Simulation summary

α-rhombohedral B / DFT-r2SCAN / lattice constant a: 4.900 Å / lattice constant c: 12.52 Å / density: 2.483 g/cm³ / mean distance to the nearest neighbour: 1.720 Å; vs experimental value: a = 4.917, c = 12.593 Å (alpha, rhombohedral, single crystal, 300 K, hexagonal setting, single-crystal X-ray diffraction); B (α, R-3m): density 2.46 g/cm³ (298 K)
PbAs2Ta2O9 [I4/mmm, No. 139] / DFT-PBE / hole mass (harmonic mean over directions): 1.669 m_e
MgCdNiF6 [P-31c] / PBE+U / formation energy: -2.89 eV/atom
In2GeSiO7 [Cm, No. 8] / DFT-PBE / shear modulus (Hill average): 50.22 GPa / Young's modulus (Hill average): 133.4 GPa
Ge2Sb2Te5 [Cm] / MACE-MPA-0 (machine-learned potential) / formation energy: -0.10 eV/atom; vs experimental value: Ge2Sb2Te5 (layered tetradymite-like, P-3m1): formation enthalpy -96.16 kJ/mol (298 K, silver-saturated, extrapolated from 455-505 K, EMF of galvanic cells)
Ga2AlN3 [Cm, No. 8], -4.5% isotropic strain within the (100) plane / PBEsol+D3 / volume: 10.7 Å³/atom
CuAu-ordered InGaP2 / PET-OMAD-S+D3(BJ) (machine-learned potential) / bulk modulus: 77 GPa
PtFeCo3Ni3 [P4mm, No. 99] / PET-OMat-S (machine-learned potential) (remark: without LO-TO splitting) / highest zone-center phonon frequency: 258 cm-1
Na6O2BrI [P4/mmm] / DFT-PBE / formation energy: -1.36 eV/atom
MoGeSi [Cmcm, No. 63], sheared by +2.25% between the [100] and [010] axes / DFT-PBE / density of states within about 0.2 eV of the Fermi level: 0.139 states/eV per atom / energy relative to the unstrained cell: 3.746 meV/atom / shear stress: 3.667 GPa
SrAl2HfO6 [R32, No. 155] / DFT-PBE / calculated band gap: 3.67 eV
YScGa2O6 [P21/c, No. 14], -3% isotropic strain within the (001) plane / DFT (LDA) / hole mass (harmonic mean over directions): 1.188 m_e
TaVS5 [Pm, No. 6], 1 GPa / DFT-PBE / lattice constant a: 4.598 Å / lattice constant b: 4.403 Å / lattice constant c: 7.491 Å / density: 4.303 g/cm³ / mean distance to the nearest neighbour: 2.317 Å / shortest distance from S to its first shell of neighbours: 2.205 Å
Tl2ClI, isolated sheet, isotropic in-plane strain of +1.5% / PET-OMAD-S (machine-learned potential) / energy relative to the unstrained cell: 2.375 meV/atom / mean in-plane stress, positive in tension: 0.444 N/m
CoNi3Si4 [Pm, No. 6], +3% strain applied along the [010] axis / CHGNet 0.3.0 (machine-learned potential) (remark: doubtful: it relaxed to a cell whose proportions differ from the given one's by over 8%) / volume: 12.1 Å³/atom
β-quartz SiO2, -1.2% strain applied along the [1-100] axis / DFT-PBE / lattice constant a: 5.063 Å / lattice constant c: 5.623 Å / density: 2.382 g/cm³ / mean distance to the nearest neighbour: 1.621 Å / shortest distance from O to its first shell of neighbours: 1.621 Å / longest distance from O to its first shell of neighbours: 1.623 Å; vs experimental value: unstrained SiO2 (high quartz (hexagonal, called α in source), P6222): density 2.533 g/cm³ (high-temperature form); unstrained SiO2 (β-quartz, P6222): a = 5.01, c = 5.446 Å